1. cubic K2HfWO6 in Fm-3m: MS-B86bl volume 13.2 Å3/atom
2. NaInO2 in R3m: DFT-r2SCAN volume 12.7 Å3/atom
3. monoclinic La2Fe2Al2C in C2/m: DFT-r2SCAN volume 19.1 Å3/atom
4. tetragonal Ta4CoSi in I422: DFT-r2SCAN volume 15.7 Å3/atom
5. rhombohedral AuIrTe2 in R-3m: DFT (LDA) volume 26.8 Å3/atom
6. monoclinic Ba6S5Te in C2/m: DFT-r2SCAN volume 34.9 Å3/atom
7. orthorhombic YSc2AlN4 in Cmmm, +2.4% biaxial strain in the (010) plane: DFT-PBEsol volume 11.5 Å3/atom
8. hexagonal Cd5Ag in P-6m2: HISS volume 20.6 Å3/atom
9. Sn3GeTe4 in P3m1: r²SCAN+rVV10 volume 34.4 Å3/atom
10. hexagonal Nb4AlSiN2 in P-6m2: PET-MAD-S 1.6 (machine-learned potential) volume 13.7 Å3/atom
11. monoclinic Mn2F3I in Cm: HSE06+D3 (remark: not the ground state) volume 23.4 Å3/atom
12. bcc potassium metal, -1% biaxial strain in the (001) plane: DFT (LDA) volume 57.9 Å3/atom [experimental value: unstrained K (Im-3m): volume 72.23 Å³/atom (78 K, diffraction)]